{"compound": "Al3NPAs", "space_group": "P3m1", "system": "at 16 GPa", "method": "r²SCAN", "lattice constant a [Å]": 3.490, "lattice constant c [Å]": 8.809, "density [g/cm³]": 3.589, "mean distance to the nearest neighbour [Å]": 2.073, "shortest distance from P to its first shell of neighbours [Å]": 2.210, "longest distance from P to its first shell of neighbours [Å]": 2.256}
{"compound": "Li2RhO2F", "space_group": "P-3m1, no. 164", "method": "r²SCAN", "lattice constant a [Å]": 3.000, "lattice constant c [Å]": 6.969, "density [g/cm³]": 5.130, "mean distance to the nearest neighbour [Å]": 2.056}
{"compound": "Ba2YZrO6", "space_group": "C2/m", "system": "-1.2% biaxial strain in the (001) plane", "method": "r²SCAN", "lattice constant a [Å]": 10.39, "lattice constant b [Å]": 5.996, "lattice constant c [Å]": 6.128, "density [g/cm³]": 5.830, "mean distance to the nearest neighbour [Å]": 2.232, "shortest distance from Zr to its first shell of neighbours [Å]": 2.090}
{"compound": "ordered ScOCl0.5Br0.5", "space_group": "Pmm2, no. 25", "method": "r2SCAN+D3(BJ)", "lattice constant a [Å]": 3.503, "lattice constant b [Å]": 3.938, "lattice constant c [Å]": 8.393, "density [g/cm³]": 3.403, "mean distance to the nearest neighbour [Å]": 2.239, "mean distance from Sc to its 4 nearest neighbours [Å]": 2.104}
{"compound": "MgSiO3 post-perovskite", "system": "+1% uniaxial strain along [010]", "method": "r²SCAN", "lattice constant a [Å]": 2.684, "lattice constant b [Å]": 9.184, "lattice constant c [Å]": 6.643, "density [g/cm³]": 4.072, "mean distance to the nearest neighbour [Å]": 1.846, "shortest distance from Si to its first shell of neighbours [Å]": 1.790, "experiment": "unstrained MgSiO3 (enstatite, orthorhombic, Pbca): density 3.2 g/cm³"}
{"compound": "SiC", "space_group": "Imm2, no. 44", "system": "+1.5% biaxial strain in the (001) plane", "method": "r²SCAN", "lattice constant a [Å]": 3.114, "lattice constant b [Å]": 5.720, "lattice constant c [Å]": 5.186, "density [g/cm³]": 2.883, "mean distance to the nearest neighbour [Å]": 1.771, "shortest distance from Si to its first shell of neighbours [Å]": 1.899, "experiment": "unstrained SiC (carborundum): density 3.17 g/cm³"}
{"compound": "Al4N3P", "space_group": "P3m1, no. 156", "method": "PBEsol", "lattice constant a [Å]": 3.266, "lattice constant c [Å]": 10.81, "density [g/cm³]": 3.009, "mean distance to the nearest neighbour [Å]": 1.948}
{"compound": "RbPtO6Cl", "space_group": "P312, no. 149", "system": "-0.5% uniaxial strain along [0001]", "method": "r²SCAN", "lattice constant a [Å]": 4.898, "lattice constant c [Å]": 6.316, "density [g/cm³]": 5.215, "mean distance to the nearest neighbour [Å]": 1.866, "shortest distance from Pt to its first shell of neighbours [Å]": 1.986, "longest distance from Pt to its first shell of neighbours [Å]": 1.986}
{"compound": "ordered Al2S2Te0.5Se0.5", "space_group": "Cm, no. 8", "system": "-1.5% biaxial strain in the (100) plane", "method": "r2SCAN+D3(BJ)", "lattice constant a [Å]": 20.90, "lattice constant b [Å]": 3.560, "lattice constant c [Å]": 5.977, "density [g/cm³]": 3.313, "mean distance to the nearest neighbour [Å]": 2.302, "shortest distance from S to its first shell of neighbours [Å]": 2.203}
{"compound": "MgO", "space_group": "P42/mnm, no. 136", "system": "-1% uniaxial strain along [110]", "method": "r²SCAN", "lattice constant a [Å]": 5.462, "lattice constant c [Å]": 3.278, "density [g/cm³]": 2.737, "mean distance to the nearest neighbour [Å]": 1.947, "shortest distance from Mg to its first shell of neighbours [Å]": 1.944, "longest distance from Mg to its first shell of neighbours [Å]": 1.989, "experiment": "unstrained MgO (magnesia, Fm-3m): density 3.58 g/cm³"}
{"compound": "In4Sb3Bi", "space_group": "P-43m, no. 215", "method": "r²SCAN", "lattice constant a [Å]": 6.608, "density [g/cm³]": 5.949, "mean distance to the nearest neighbour [Å]": 2.855, "shortest distance from In to its first shell of neighbours [Å]": 2.849, "longest distance from In to its first shell of neighbours [Å]": 2.898}
{"compound": "ordered Ga0.25Al0.75Sb0.75As0.25", "space_group": "Pmm2, no. 25", "method": "r²SCAN", "lattice constant a [Å]": 4.283, "lattice constant b [Å]": 8.567, "lattice constant c [Å]": 6.028, "density [g/cm³]": 4.436, "mean distance to the nearest neighbour [Å]": 2.571}
{"compound": "rhombohedral MoB2", "system": "at 5 GPa", "method": "r²SCAN", "lattice constant a [Å]": 2.995, "lattice constant c [Å]": 20.80, "density [g/cm³]": 7.250, "mean distance to the nearest neighbour [Å]": 1.924, "shortest distance from B to its first shell of neighbours [Å]": 1.730, "longest distance from B to its first shell of neighbours [Å]": 1.838, "experiment": "MoB2 (R-3m) at ambient pressure: a = 3.008, c = 20.886 Å (powder, 300 K, X-ray diffraction); MoB2 (rhomb, R-3m) at ambient pressure: density 7.12 g/cm³"}
{"compound": "GeSi6C", "space_group": "R3m, no. 160", "system": "at 15 GPa", "method": "r²SCAN", "lattice constant a [Å]": 3.555, "lattice constant c [Å]": 35.40, "density [g/cm³]": 3.254, "mean distance to the nearest neighbour [Å]": 2.119, "shortest distance from Ge to its first shell of neighbours [Å]": 2.128, "longest distance from Ge to its first shell of neighbours [Å]": 2.308}
{"compound": "HgSnSe", "space_group": "Cmme, no. 67", "method": "r²SCAN", "lattice constant a [Å]": 5.977, "lattice constant b [Å]": 6.045, "lattice constant c [Å]": 9.177, "density [g/cm³]": 7.978, "mean distance to the nearest neighbour [Å]": 2.828, "shortest distance from Hg to its first shell of neighbours [Å]": 2.989}
{"compound": "ordered In0.5Al0.25Ga0.25As0.5Sb0.5", "space_group": "Pm, no. 6", "system": "-1.5% biaxial strain in the (001) plane", "method": "r²SCAN", "lattice constant a [Å]": 6.023, "lattice constant b [Å]": 4.257, "lattice constant c [Å]": 8.756, "density [g/cm³]": 5.323, "mean distance to the nearest neighbour [Å]": 2.564, "shortest distance from In to its first shell of neighbours [Å]": 2.625}